Simulation summary

tetragonal ordered Ga0.5Al0.5Sb (I-42d) by HSE → calculated band-gap energy 1.42 eV
BiOBr2 (I4/mmm) by r2SCAN+rVV10 → cell volume per atom 27.5 Å3/atom
monoclinic CuYSe2 (C2/m) by HSE → calculated band-gap energy 1.97 eV
TlZnGaS4 (I-4) by r2SCAN+rVV10 → ρ_calc 4.96 g cm⁻³, energy above the convex hull of competing phases 75 meV/atom, E_coh per atom 3.41 eV per atom
HfO2: polar orthorhombic HfO2 with 1 N, 1 Zr and 1 H added, and 1 Hf and 1 O removed, structure 844740 by PBEsol → energy change from the start 0.29 eV
monoclinic K3VMo3O13·2H2O (C2/m) by r²SCAN → cell volume per atom 13.1 Å3/atom [experiment: volume = 13.09 Å³/atom (293 K, diffraction)]
monoclinic PtTl2I6 (P2_1/c) by r2SCAN+rVV10 → heat of formation -0.45 eV per atom
delafossite cuprous ferrite (R-3m), neutral O vacancy, O-rich by r2SCAN+U → formation energy 4.54 eV